monoclinic Cu₂SnZnO₄ (P2/m, monoclinic), at a pressure of 16 GPa | PBEsol | volume 11.2 Å³/atom
trigonal GeIn₄STe₆ (P3̄m1, trigonal) | r2SCAN+rVV10 | volume 29.5 Å³/atom
tetragonal Sr₃Cu₂Fe₂O₅S₂ (I4/mmm, tetragonal) | r2SCAN | volume 14.5 Å³/atom
Pd5Ag2S (I4mm) | optB86b-vdW | volume 15.8 Å³/atom
monoclinic WMo₃SSe₇ (Pm, monoclinic) | r2SCAN+D3(BJ) | volume 20.2 Å³/atom
Li2HgSiSSe3 (P1), P1 order with 50% unlike pairs | r2SCAN | volume 23.3 Å³/atom
monoclinic TiNb₄ (C2/m, monoclinic), under uniaxial strain of +0.8% in the [100] direction | PBEsol | volume 17.3 Å³/atom
orthorhombic Sn₁₃C (Imm2, orthorhombic) | r2SCAN | volume 32.0 Å³/atom
rhombohedral Sn₅SSe₃Te (R3m, rhombohedral) | PBEsol | volume 26.6 Å³/atom
monoclinic C₁₀F₈ (P2₁/c, monoclinic), under uniaxial strain of +0.8% in the [010] direction | PET-OMat-S+D3(BJ) (machine-learned potential) | volume 13.1 Å³/atom; vs experimental value: unstrained C10F8 (P21/c): volume = 11.76 Å³/atom (100 K, diffraction)
Ni2Cu3 (Immm), +1% biaxial strain in the (100) plane | r2SCAN (remark: doubtful) | volume 11.2 Å³/atom
NaBaTiBiO6 (F-43m) | HSE06 | volume 13.1 Å³/atom
PtC2O4 (P21/c) | rev-vdW-DF2 | volume 12.7 Å³/atom
tetragonal Mn₃Pd₃Pt₂Ni₂ (P4mm, tetragonal) | HSE06 (remark: doubtful: it relaxed to a cell whose proportions differ from the given one's by over 8%) | volume 14.4 Å³/atom
tetragonal Cs₂NiCl₅ (P4/mmm, tetragonal) | HSE06 | volume 33.5 Å³/atom
orthorhombic V₃Al (Cmcm, orthorhombic) | r2SCAN+rVV10 | volume 13.6 Å³/atom
monoclinic C₇H₃F₂Sb (P2₁/m, monoclinic) | MACE-MPA-0+D3(BJ) (machine-learned potential) (remark: doubtful: it relaxed to a cell whose proportions differ from the given one's by over 8%) | volume 13.0 Å³/atom
monoclinic HfTiVSe₆ (Cm, monoclinic) | rev-vdW-DF2 | volume 22.1 Å³/atom
PtCoO₂ delafossite | SevenNet-0 (machine-learned potential) | volume 10.6 Å³/atom
cubic Zn₆NAsBi₂ (Fm3̄m, cubic) | r2SCAN | volume 18.9 Å³/atom
Ru5Ni2Si4 (P3m1) | PET-OMat-S (machine-learned potential) | volume 13.3 Å³/atom
CsCl-type ThBi | HSE06 | volume 30.2 Å³/atom
triclinic C₇H₁₀NO₅P (P1̄, triclinic), at a pressure of 2 GPa | HSE06+D3(BJ) | volume 8.2 Å³/atom; vs experimental value: C7H10NO5P (P-1) at ambient pressure: volume = 9.23 Å³/atom (100 K, diffraction)
cubic CaPb₃ (Pm3̄m, cubic) | PBEsol | volume 28.7 Å³/atom; vs experimental value: volume = 29.25 Å³/atom (diffraction)